First-principles data

With PBEsol+U, we obtain for ScZnAlO4 (R3m) a computed minimum vertical band gap of 3.710 eV. With DFT-r2SCAN, we obtain for TiTaSi2 (Pm) an E<sub>f</sub> of -0.38 eV atom⁻¹. With DFT-r2SCAN, we obtain for Ti2SiGe (Pmmm) (at 20 GPa) an electronic density of states at the Fermi level N(E<sub>F</sub>) of 0.453 states/eV per atom. Calculations on BaPd2P2 (P4/mmm) (at 2 GPa) with CHGNet 0.3.0 (machine-learned potential) yield a wavenumber of the lowest-lying optical phonon at the Brillouin zone centre (negative if imaginary) of -95.16 cm-1. Calculations on δ-MoN (P6<sub>3</sub>mc, No. 186) (-1% biaxial strain in the (0001) plane) with MACE-MPA-0 (machine-learned potential) (remark: doubtful) yield a V/N of 9.8 Å³ per atom. Experiment gives unstrained MoN (P63mc) a volume of 10.01 Å³/atom (diffraction). With PET-OMat-S (machine-learned potential), we obtain for orthorhombic HMnO<sub>2</sub> (Cmcm, No. 63) a V/N of 9.2 Å³ per atom. In experiments on HMnO2 (Pnma), the volume is 8.72 Å³/atom (diffraction). Calculations on orthorhombic Sc<sub>2</sub>YGaN<sub>4</sub> (scandium yttrium gallium nitride) (Pmmm, No. 47) (on the lattice of Sc2InGaN4) with PET-OMat-S (machine-learned potential) yield a wavenumber of the lowest-lying optical phonon at the Brillouin zone centre (negative if imaginary) of -60.98 cm-1. With DFT (LDA), we obtain for monoclinic ordered Sc<sub>2</sub>Se<sub>1.5</sub>Te<sub>1.5</sub> (Cm, No. 8) an E<sub>f</sub> of -1.37 eV atom⁻¹. With DFT-PBEsol, we obtain for ScTaO4 (P-4m2) an E<sub>f</sub> of -3.16 eV atom⁻¹. Calculations on NbMo2CrN4 (P-6m2) with DFT-PBE yield an electronic density of states near the Fermi level (within about 0.2 eV) of 0.465 states/eV per atom. Calculations on rhombohedral Al<sub>7</sub>P<sub>6</sub>As (R3m, No. 160) with DFT-PBEsol yield a directionally averaged hole effective mass (harmonic mean) of 0.396 m0. With PET-OMat-S (machine-learned potential), we obtain for orthorhombic TaPt<sub>2</sub>Si<sub>3</sub> (tantalum platinum silicide) (Pmc2<sub>1</sub>, No. 26) (remark: without LO-TO splitting) a top zone-centre optical mode of 390 cm-1. Calculations on cubic perovskite TiSrO<sub>3</sub> (+2% biaxial strain in the (111) plane, other dimensions held) with rigid-ion Morse (force field) yield an energy relative to the unstrained structure of 12.01 meV/atom and an average in-plane normal stress (+ tensile, − compressive) of 7.596 GPa. Calculations on α-CsSnI3 (Pm-3m) (+2.4% uniaxial strain along [111]) with WC yield an energy relative to the unstrained structure of 0.932 meV/atom and an axial stress under uniaxial loading (tensile positive) of 0.272 GPa. With rVV10, we obtain for Sn5Cd3O8 (Cm) (-1.2% biaxial strain in the (001) plane) an energy relative to the unstrained structure of 0.628 meV/atom and an average in-plane normal stress (+ tensile, − compressive) of -0.450 GPa. Calculations on Mn2Ni4InGa (R-3m) with MACE-MPA-0 (machine-learned potential) yield an E<sub>f</sub> of -0.20 eV atom⁻¹. With DFT (LDA), we obtain for a 2D sheet of BiNbSe<sub>4</sub> (bismuth niobium selenide) (+1.5% uniaxial strain in its plane, at right angles to a shortest lattice vector, other dimensions held) an E<sub>vac</sub> − E<sub>F</sub> of 5.77 eV. Calculations on monoclinic NiWO<sub>4</sub> (nickel tungsten oxide) (P2/c, No. 13) (spins ferromagnetic) with DFT-PBE yield a magnetic moment per atom of 0.33 μB/atom. With MACE-MPA-0 (machine-learned potential), we obtain for K3CoF6 (Fm-3m) (+3% biaxial strain in the (001) plane) an energy relative to the unstrained structure of 5.471 meV/atom and an average in-plane normal stress (+ tensile, − compressive) of 1.409 GPa. With DFT-PBEsol, we obtain for trigonal YAl<sub>3</sub>Ga<sub>2</sub>N<sub>6</sub> (yttrium aluminum gallium nitride) (P3m1, No. 156) a V/N of 9.6 Å³ per atom. With PET-OMAD-S (machine-learned potential), we obtain for In3PAsSb (P3m1) an E<sub>f</sub> of -0.12 eV atom⁻¹. With PBE+D3(BJ), we obtain for 1T-PtSe2 (P-3m1) a wavenumber of the lowest-lying optical phonon at the Brillouin zone centre (negative if imaginary) of 159.7 cm-1. Calculations on hexagonal intermetallic Mn<sub>6</sub>IrPt (P-6m2, No. 187) (+0.5% biaxial strain in the (0001) plane) with DFT-r2SCAN (remark: doubtful: it includes the strain energy of another functional's geometry) yield an energy relative to the unstrained structure of 4.145 meV/atom. With DFT-PBEsol, we obtain for rhombohedral ordered MgS<sub>0.5</sub>Se<sub>0.5</sub> (R-3m, No. 166) (+1.2% biaxial strain in the (11-20) plane) a directionally averaged hole effective mass (harmonic mean) of 0.391 m0, an energy relative to the unstrained structure of 2.506 meV/atom and an average in-plane normal stress (+ tensile, − compressive) of 1.752 GPa. Calculations on orthorhombic PbAu<sub>4</sub>GeP<sub>4</sub> (Amm2, No. 38) with DFT-PBEsol (remark: doubtful: it includes the strain energy of another functional's geometry) yield an E<sub>f</sub> of -0.07 eV atom⁻¹. With PET-MAD-S 1.6 (machine-learned potential), we obtain for orthorhombic ordered In<sub>0.5</sub>Ga<sub>0.5</sub>P<sub>0.75</sub>As<sub>0.25</sub> (Pmm2, No. 25) a V/N of 23.5 Å³ per atom. With PBE+rVV10L, we obtain for cubic CSiO<sub>4</sub> (F-43m, No. 216) an electron band mass of 0.64 m0. Calculations on Cu2SeSO8 (#38) with PBE+U yield a maximum local spin moment of 0.784 μ_B. With PET-OMat-S (machine-learned potential), we obtain for cubic Rh<sub>3</sub>Ge (rhodium germanide) (Pm-3m, No. 221) (on the lattice of Pd3Ge) a Hill shear modulus of 62.29 GPa, a Young's modulus (Voigt–Reuss–Hill average) of 164.8 GPa, a c<sub>11</sub> of 209.6 GPa, a c<sub>12</sub> of 127.9 GPa, a c<sub>44</sub> of 82.66 GPa and a Voigt-Reuss-Hill Poisson ratio ν<sub>VRH</sub> of 0.323. With DFT-PBE, we obtain for orthorhombic intermetallic MnFe<sub>3</sub>Co<sub>2</sub>Ni<sub>2</sub> (Fmmm, No. 69) (-1% biaxial strain in the (001) plane) a V/N of 11.6 Å³ per atom. With DFT (LDA), we obtain for rhombohedral intermetallic RuNi (R-3m, No. 166) (-1.6% biaxial strain in the (0001) plane) (remark: doubtful) a strain along the (0001) plane normal of 1.036 %. With DFT (LDA), we obtain for orthorhombic ordered W<sub>0.25</sub>Mo<sub>0.75</sub>Te<sub>2</sub> (Pmm2, No. 25) (+0.8% biaxial strain in the (010) plane) a directionally averaged hole effective mass (harmonic mean) of 1.317 m0.